Relaxed structures from a DFT study of AlSb (F-43m) with Be on 6.25% of the Al sites (1.1×10²¹ cm⁻³); periodic array of neutral dopants, at the undoped r2SCAN+rVV10 lattice

They can include metastable forms, forms that only their symmetry keeps from distorting, and reference structures, such as a clean host or a free molecule. Many lattices were held, and may come from another functional.

A doped cell (Al15BeSb16), relaxed in r2SCAN on the undoped crystal's lattice:
{"group": "I-43m", "cell": {"a": 12.316}, "sites": [["Al", "6b", 0, 0, 0.5], ["Al", "24g", 0.002, 0.2472, 0.2472], ["Be", "2a", 0, 0, 0], ["Sb", "8c", 0.1169, 0.1169, 0.1169], ["Sb", "24g", 0.1255, 0.3743, 0.3743]]}
